Computed values

MgBe2Se2S in Cc / HSE06 (remark: doubtful: it includes the strain energy of another functional's geometry) / mixing energy relative to MgBe2Se3 and MgBe2S3 in the Cc structure -7.631 meV per atom
orthorhombic AgSSeTl in #24 / PBEsol (remark: doubtful) / mean κ_lat (T = 300 K) 1.497 W m⁻¹ K⁻¹ / direction-averaged lattice contribution to the thermal conductivity at 300 K with every element isotopically pure 1.501 W m⁻¹ K⁻¹
CdHgZn2Te4 in P3m1 / AM05 (remark: doubtful: the gap is so narrow that the bands may be inverted) / harmonic mean of the directional hole effective masses 0.081 m0
Ga4P2AsSb in P-42m / PBEsol / elastic Debye temperature θ_D 345.3 K
zincblende CdSe in #216 / PBEsol / volume 28 Å³/atom [observed: CdSe (P63mc): volume 28.05 Å³/atom (diffraction)]
orthorhombic Al3Ru in #59, fixed AgAl3 cell / OFR2 / density of states N(E) averaged over approximately E_F ± 0.2 eV 0.629 states/eV per atom
trigonal C4GeHfZr2 in #156 / PBEsol / volume 15 Å³/atom
cubic AgIrSc2 in #225, fixed Sc2IrCu cell / HSE06 / density of states N(E) averaged over approximately E_F ± 0.2 eV 0.382 states/eV per atom / mean carrier speed at the Fermi energy 6.434 10⁵ m/s
GeSi5C6 in P3m1, on the lattice of SnSi5C6 / G0W0+BSE / n(589 nm) with excitonic effects 2.666
rhombohedral Ag3F7Ti in #160, +2% axial strain in the [11-20] direction / PBEsol / volume 13 Å³/atom
trigonal CdHg2S4Zn in #156 / PBEsol (remark: doubtful: the gap is so narrow that the bands may be inverted) / harmonic mean of the directional hole effective masses 0.112 m0
orthorhombic As3Sc4Te in #65 / MS-B86bl / density of states N(E) averaged over approximately E_F ± 0.2 eV 0.268 states/eV per atom